Calculated properties

Calculations on NbTaLi2O6 [P4/mmm] with DFT-PBE yield a conduction-band effective mass of 0.40 m0.

With PET-OMat-S+D3(BJ) (machine-learned potential), we obtain for Al2GaInN4 [P3m1] (+2% equibiaxial strain in (0001), other strain components zero) a total energy per atom referenced to zero strain of 11.73 meV per atom and an average in-plane stress (tensile positive) of 7.496 GPa.

Calculations on a 2D slab of Ge2SeTe with HSE06@PBE yield a theoretical energy gap of 1.0 eV.

With DFT-PBEsol, we obtain for BiNaS2 [R-3m] (-0.8% equibiaxial strain in (0001)) a wavenumber of the lowest-lying optical phonon at the Brillouin zone centre (negative if imaginary) of 95.69 cm-1, an average high-frequency dielectric constant of 8.606 and a directionally averaged long-wavelength refractive index of 2.934.

Calculations on SbCoNi2O6 [R3] with PBE+U yield a maximum local spin moment of 1.770 μ_B.

Calculations on SiGe [Pm] ([010] axis strained uniaxially by -0.8%) with DFT-PBE yield a lattice parameter along the a axis of 6.528 angstrom, a lattice parameter b of 3.920 angstrom, a lattice parameter c of 6.859 angstrom, a density of 3.811 g/cm3, a mean nearest-neighbour distance of 2.406 angstrom and a d_min(Si–first shell) of 2.380 angstrom.

Calculations on Hg5CdS6 [Pm] (-2.25% equibiaxial strain in (001), other strain components zero) with Stillinger-Weber (force field) yield a total energy per atom referenced to zero strain of 12.76 meV per atom and an average in-plane stress (tensile positive) of -3.775 GPa.

With MACE-MPA-0 (machine-learned potential), we obtain for Mo2Si3C5 [P3m1] a G_VRH of 91.70 GPa, a Young's modulus (Voigt–Reuss–Hill average) of 233.5 GPa, an elastic stiffness c11 of 303.8 GPa, an elastic stiffness c12 of 81.36 GPa, an elastic stiffness c13 of 109.4 GPa and an elastic stiffness c33 of 341.5 GPa.

Calculations on GeSiO4 [Cmmm] ([001] axis strained uniaxially by -1.2%) with rigid-ion Morse (force field) yield a total energy per atom referenced to zero strain of 1.743 meV per atom and a uniaxial stress (tension positive) of -5.285 GPa.

Calculations on ScYSi2O7 [C2] with DFT-r2SCAN yield a density of 3.738 g/cm3, a mean nearest-neighbour distance of 1.726 angstrom, a lattice parameter along the a axis of 6.720 angstrom, a lattice parameter b of 8.694 angstrom, a lattice parameter c of 4.690 angstrom and a lattice parameter β (conventional cell) of 101.7 deg.

With DFT-PBEsol, we obtain for SnSi4Ge5 [R3m] (-0.75% equibiaxial strain in (0001)) a lattice parameter along the a axis of 3.961 angstrom, a lattice parameter c of 49.27 angstrom, a density of 4.423 g/cm3, a mean nearest-neighbour distance of 2.411 angstrom, a d_min(Sn–first shell) of 2.535 angstrom and a longest Sn bond length in the first coordination shell of 2.632 angstrom.

Calculations on GaInN2 [Cm] ([001] axis strained uniaxially by -0.5%) with DFT-PBEsol yield a lattice parameter along the a axis of 12.39 angstrom, a lattice parameter b of 3.348 angstrom, a lattice parameter c of 7.971 angstrom, a density of 6.631 g/cm3, a mean nearest-neighbour distance of 2.008 angstrom and a d_min(Ga–first shell) of 1.910 angstrom.

In the lab, unstrained FeTaSb (F-43m) shows a band gap of 0.53 eV (room-temperature FTIR reflectance). Calculations on half-Heusler FeTaSb [F-43m] ([110] axis strained uniaxially by +1.5%) with GW (G₀W₀@PBE) yield a theoretical energy gap of 0.5 eV.

With DFT (LDA), we obtain for Ni2Pd3Co [C2/m] ([001] axis strained uniaxially by -1.5%) a magnetization M of 0.7 Bohr magnetons per atom.

With DFT-PBEsol, we obtain for AlYN2 [P-3m1] a theoretical energy gap of 0.0 eV.

Calculations on Ni2GeSi [Pmn21] ([001] axis strained uniaxially by +2.4%) with DFT-PBE yield a mean density of states in a window of roughly ±0.2 eV centred on E_F of 0.307 states/eV per atom, a total energy per atom referenced to zero strain of 3.210 meV per atom and a uniaxial stress (tension positive) of 3.132 GPa.

With DFT-PBE, we obtain for Ga4InAlAs6 [Cm] (+1.2% equibiaxial strain in (001)) (remark: doubtful: the gap is so narrow that the bands may be crossed or inverted) a theoretical minimum direct band gap of 0.104 eV.

Calculations on NiPdGe2 [Pmc21] (-4.5% equibiaxial strain in (001)) with DFT-r2SCAN yield a lattice parameter along the a axis of 3.345 angstrom, a lattice parameter b of 5.800 angstrom, a lattice parameter c of 5.864 angstrom, a density of 9.061 g/cm3, a mean nearest-neighbour distance of 2.390 angstrom and a d_min(Ge–first shell) of 2.361 angstrom.

Calculations on Pt3Pb2TeS [R3m] (+1.5% biaxial strain in the (0001) plane) with DFT-PBE yield a total energy per atom referenced to zero strain of 1.127 meV per atom and an average in-plane stress (tensile positive) of 0.610 GPa.

With MACE-MPA-0 (machine-learned potential), we obtain for NiCo3Si8 [Pmmm] a volume per atom of 13 Å3/atom.

With HSE06@PBE, we obtain for Ge3Si3N8 [C2] a theoretical energy gap of 4.3 eV.

With DFT (LDA), we obtain for Ge4SSe3 [Pm] a volume per atom of 21 Å3/atom.

With DFT-PBE, we obtain for AlGaInSb3 [P3m1] a wavenumber of the lowest-lying optical phonon at the Brillouin zone centre (negative if imaginary) of 38.17 cm-1.

With DFT-PBEsol, we obtain for a 2D slab of Sb2Ge3O9 (+0.5% in-plane uniaxial strain perpendicular to the shortest lattice vector) an EA of 2.4 eV.